Task: estimate the PBE result for ordered Ba0.5Sr0.5ZrO3 (space group R3m) (remark: doubtful: it includes the strain energy of another functional's geometry).
Answer: formation energy -3.24 eV per atom

Q: What does PET-OMat-S (machine-learned potential) give for Co3GaSnS2 (space group R-3m) (remark: without LO-TO splitting)?
A: The highest zone-center phonon frequency is 439 cm⁻¹.

Task: estimate the optB88-vdW result for ordered Ge0.5Si2.5N4 (space group Pm).
Answer: calculated band gap 4.11 eV

Task: estimate the PBEsol result for LiCNS (space group P63mc).
Answer: elastic Debye temperature 238.2 K

Q: What does PBE give for InScO3 (space group P63/mmc) (lattice fixed to that of InGaO3)?
A: The mean distance to the nearest neighbour is 2.038 Å and the mean distance from the Sc site to its 5 nearest neighbours is 1.990 Å.

Task: estimate the PBE result for Al2InN3 (space group Immm).
Answer: density 5.786 g/cm³, mean distance to the nearest neighbour 2.059 Å, lattice constant a 3.018 Å, lattice constant b 4.370 Å, lattice constant c 9.174 Å and mean distance from the Al site to its 6 nearest neighbours 2.121 Å

Q: What does PBEsol give for PbFCl-type BaFBr (uniaxially strained by -1.2% along [110]) (remark: without LO-TO splitting)?
A: The highest zone-center phonon frequency is 264 cm⁻¹.

Q: What does LDA give for Ba2ZnN2 (space group I4/mmm) ((100) biaxial strain, ε = -2%)?
A: The lowest optical phonon at the zone centre (negative if imaginary) is 58.78 cm⁻¹.

Q: What does PBE give for Mn6Ti2C5 (space group R-3m)?
A: The lattice constant a is 5.809 Å and the lattice constant c is 13.27 Å.

Task: estimate the LDA result for TaPtS4 (space group P2/m).
Answer: volume 18.3 Å³ per atom

Task: estimate the MACE-MPA-0 (machine-learned potential) result for HfN (space group P63/mmc).
Answer: volume 12.0 Å³ per atom
Measurements on HfN (Fm-3m) find a volume of 11.53 Å³/atom (diffraction).

Q: What does PBE give for AgCuSn (space group I4mm) (at 8 GPa)?
A: The volume is 16.9 Å³ per atom.

Task: estimate the rigid-ion Morse (force field) result for alpha-cristobalite SiO2 (remark: doubtful).
Answer: energy relative to the Pna21 structure -10.75 meV/atom

Task: estimate the HSE06 result for cubic CsPbBr3 (at 2 GPa).
Answer: calculated smallest direct gap 1.977 eV

Task: estimate the PBE result for GaAlTe3 (space group C2/m).
Answer: density 5.377 g/cm³, mean distance to the nearest neighbour 2.695 Å, lattice constant a 17.80 Å, lattice constant b 4.199 Å, lattice constant c 8.138 Å and β of the conventional cell 103.0 °

Task: estimate the PBEsol result for NbSnO4 (space group Cmmm) (at 6 GPa).
Answer: volume 11.8 Å³ per atom

Task: estimate the PBE result for ZrTiO4 (space group P-4m2).
Answer: calculated band gap 2.40 eV
In the lab, ZrTiO4 (alloy, Pbcn) shows a band gap of 3.65 eV (diffuse reflectance at room temperature).

Task: estimate the PBEsol result for HgS (space group P63mc) ((0001) biaxial strain, ε = +1.5%).
Answer: strain normal to the (0001) plane -1.370 %

Task: estimate the PBEsol result for ordered In0.5Ga1.5BN3 (space group P3m1).
Answer: hole mass (harmonic mean over directions) 0.749 m_e

Task: estimate the PBE result for ScYO3 (space group R-3c) (at 10 GPa).
Answer: hole mass (harmonic mean over directions) 0.814 m_e

Q: What does CHGNet 0.3.0 (machine-learned potential) give for a sheet of GeSb2SeTe3 (-1% uniaxial strain along a shortest lattice vector)?
A: The energy relative to the unstrained cell is 0.094 meV/atom and the uniaxial stress, positive in tension is -0.142 N/m.

Task: estimate the PBE result for Tl2MnCoBr6 (space group P-3m1).
Answer: volume 30.5 Å³ per atom

Q: What does PBEsol give for CoAl7 (space group Pmmm) ((001) biaxial strain, ε = +1%)?
A: The lattice constant a is 2.833 Å, the lattice constant b is 3.830 Å, the lattice constant c is 10.99 Å, the density is 3.450 g/cm³, the mean distance to the nearest neighbour is 2.629 Å and the shortest distance from Al to its first shell of neighbours is 2.464 Å.

Task: estimate the LDA result for SbNbP2I2 (space group P-6m2).
Answer: density of states within about 0.2 eV of the Fermi level 0.691 states/eV per atom